Q: What does DFT (PBEsol) give for the vanadium tantalum oxide VTaO4 [P-4m2]?
A: The formation energy from the elements is -2.54 eV per atom.

Q: What does PBE+D3(BJ) give for CsSnBr2I [Amm2] (+2% axial strain along [001] at fixed cross-section)?
A: The ΔE vs. the undeformed cell is 1.814 meV/atom and the applied uniaxial stress (σ > 0 for tension) is 0.661 GPa.

Task: estimate the DFT (PBE) result for the sodium gold phosphide Na2AuP [Cmcm].
Answer: calculated density 5.144 g/cm³, avg. NN distance rNN 2.676 Å, lattice parameter along the a axis 8.756 Å, unit cell dimension b 6.816 Å, unit cell dimension c 5.926 Å and mean distance between the sodium site and the 15 closest atoms 3.357 Å

Q: What does r2SCAN meta-GGA give for Ti3VSi2Ge2 [Pmmm] (at p = 8 GPa) (remark: without LO-TO splitting)?
A: The top zone-centre optical mode is 394 cm⁻¹.

Task: estimate the PBE+D3(BJ) result for ordered In0.25Ga0.75Se0.75S0.25 [P3m1] (at p = 4 GPa) (remark: without LO-TO splitting).
Answer: top zone-centre optical mode 334 cm⁻¹

Q: What does SCAN give for rhombohedral antimony [R-3m]?
A: The atomic volume is 30.0 Å3/atom.
As measured, it has a volume of 29.99 Å³/atom (78 K, diffraction).

Q: What does SevenNet-0+D3(BJ) (machine-learned potential) give for TiNiGe half-Heusler (remark: without LO-TO splitting)?
A: The top zone-centre optical mode is 232 cm⁻¹.

Task: estimate the LDA+U result for V2O2Te [I41md] (at 15 GPa).
Answer: density of states within about 0.2 eV of the Fermi energy 0.473 states/eV per atom, spin polarization around the Fermi energy 21.16 % and highest spin moment of any atom 1.628 μ_B

Task: estimate the MS2 result for the chromium tin phosphide Cr3SnP [P-421m] (remark: doubtful).
Answer: magnetization M 0.20 Bohr magnetons per atom

Q: What does DFT (PBE) give for the nickel antimonide NiSb3 [Im-3]?
A: The density of states within about 0.4 eV of the Fermi energy is 0.525 states/eV per atom.

Task: estimate the DFT (PBEsol) result for a sheet of PbI2.
Answer: ionisation energy 6.32 eV

Task: estimate the DFT (PBE) result for the aluminum silicide AlSi3 [P-6m2] (remark: doubtful).
Answer: ⟨vF⟩ 12.36 10⁵ m/s

Task: estimate the LDA+U result for MnCl2 [C2/m].
Answer: highest spin moment of any atom 4.557 μ_B

Q: What does MACE-MPA-0 (machine-learned potential) give for ordered Sn0.5Si0.5O2 [Ima2]?
A: The lowest ω_opt(Γ) (< 0 if imaginary) is -124.1 cm⁻¹.

Q: What does DFT (PBE) give for the manganese rhodium nitride Mn3RhN [Pm-3m] (+1.2% biaxial strain parallel to (001)) (remark: doubtful)?
A: The theoretical band gap Eg is 0.00 eV.

Q: What does PET-MAD-S 1.6 (machine-learned potential) give for ordered ZnSe0.75Te0.25 [Cm]?
A: The arithmetic mean of the Voigt and Reuss shear moduli is 27.29 GPa, the VRH Young's modulus is 70.46 GPa, the isotropic Poisson ratio (VRH) is 0.291, the polycrystalline longitudinal sound velocity is 4.150 km/s, the transverse sound velocity vt of the polycrystalline aggregate is 2.254 km/s and the Debye temperature (elastic) is 258.9 K.

Task: estimate the CHGNet 0.3.0 (machine-learned potential) result for a 2D sheet of potassium fluoride.
Answer: in-plane ⟨Y2D⟩ 24.91 N/m

Q: What does r2SCAN meta-GGA give for Pb2TiSnO6 [P4/mmm]?
A: The hole effective mass mh* harmonically averaged over directions is 0.514 mₑ.

Q: What does PET-OMat-S (machine-learned potential) give for Sc2InAlN4 [Cm]?
A: The formation energy from the elements is -1.13 eV per atom.

Task: estimate the DFT-LDA result for a 2D sheet of Ge3S2Se4.
Answer: theoretical band gap Eg 0.00 eV

Task: estimate the EAM (force field) result for the Fe-Co-Ni-Au compound FeCo2Ni4Au [Pmm2].
Answer: atomic volume 11.8 Å3/atom

Task: estimate the DFT (PBE) result for Ga8PAs6Sb [Pmm2].
Answer: hole effective mass mh* harmonically averaged over directions 0.078 mₑ

Q: What does PBEsol+D3 give for ordered Ga0.25Al0.75N [P-4m2] (at p = 10 GPa)?
A: The theoretical min. direct gap is 3.324 eV.
As measured, Ga0.25Al0.75N (alloy, P63mc) has a band gap of 5.2 eV (film, doped, 295 K, photoluminescence).

Q: What does DFT (PBE) give for the scandium vanadium arsenide ScVAs2 [R-3m] (-1.6% biaxial strain parallel to (0001))?
A: The theoretical band gap Eg is 0.00 eV.

Task: estimate the DFT-LDA result for ordered Hf0.75Zr0.25O2 [P-42m] (-2% uniaxial deformation along [001]).
Answer: electron effective mass 0.77 mₑ

Q: What does DFT (PBE) give for the titanium cobalt silicide TiCoSi [Pnma] (-3% uniaxial deformation along [010])?
A: The atomic volume is 12.9 Å3/atom.

Q: What does DFT (PBE) give for ordered MgGe0.5Si0.5N2 [Pc]?
A: The hole effective mass mh* harmonically averaged over directions is 1.679 mₑ.

Q: What does DFT (PBE) give for the Ti-Mo-Pt-Ni compound TiMoPt2Ni2 [C2/m]?
A: The lattice parameter along the a axis is 8.789 Å, the unit cell dimension b is 2.761 Å, the unit cell dimension c is 7.587 Å, the calculated density is 12.82 g/cm³, the avg. NN distance rNN is 2.637 Å and the β angle of the conventional unit cell is 113.5 degrees.

Q: What does HSE06 hybrid DFT give for a 2D sheet of HfSnSe2S2 (remark: doubtful)?
A: The ionisation energy is 6.49 eV.

Q: What does DFT (PBEsol) give for the zirconium molybdenum nitride ZrMo3N4 [P-3m1]?
A: The density of states within about 0.2 eV of the Fermi energy is 0.381 states/eV per atom, the arithmetic mean of the Voigt and Reuss shear moduli is 219.4 GPa, the VRH Young's modulus is 541.5 GPa, the C11 is 550.5 GPa, the C12 is 195.2 GPa and the C13 is 210.0 GPa.

Task: estimate the DFT-LDA result for hexagonal lanthanum oxide.
Answer: atomic volume 15.8 Å3/atom
Measurements on La2O3 (Ia-3) find a volume of 18.62 Å³/atom (diffraction).

Task: estimate the DFT-LDA result for bismuth selenoiodide [Pnma] (+1.6% uniaxial deformation along [010]) (remark: doubtful).
Answer: hole effective mass mh* harmonically averaged over directions 0.671 mₑ